DFT results

GeCl2F3I [Cmce], at 0.5 GPa by rVV10 => lattice constant a 6.304 Å, lattice constant b 8.268 Å, lattice constant c 23.80 Å, density 3.506 g/cm³, mean distance to the nearest neighbour 2.074 Å, mean distance from the Ge site to its 3 nearest neighbours 1.729 Å
C12H12N2Te2 [No. 2] by HSE06+D3 => lattice constant a 6.785 Å, lattice constant b 7.691 Å, lattice constant c 7.701 Å, density 2.228 g/cm³, mean distance to the nearest neighbour 1.216 Å, shortest distance from C to its first shell of neighbours 1.082 Å
L12 TiPd3 [Pm-3m], -1.2% uniaxial strain along [111] by r²SCAN => lattice constant a 3.891 Å, density 10.35 g/cm³, mean distance to the nearest neighbour 2.737 Å, shortest distance from Ti to its first shell of neighbours 2.737 Å, longest distance from Ti to its first shell of neighbours 2.765 Å, mean transverse strain 0.314 %; vs expt.: unstrained TiPd3 (Pm-3m): a = 3.82 Å (diffraction)
Ag5PdAl9 intermetallic [No. 146] by r²SCAN => lattice constant a 7.517 Å, lattice constant c 15.89 Å, density 5.692 g/cm³, mean distance to the nearest neighbour 2.551 Å, shortest distance from Ag to its first shell of neighbours 2.547 Å, longest distance from Ag to its first shell of neighbours 3.083 Å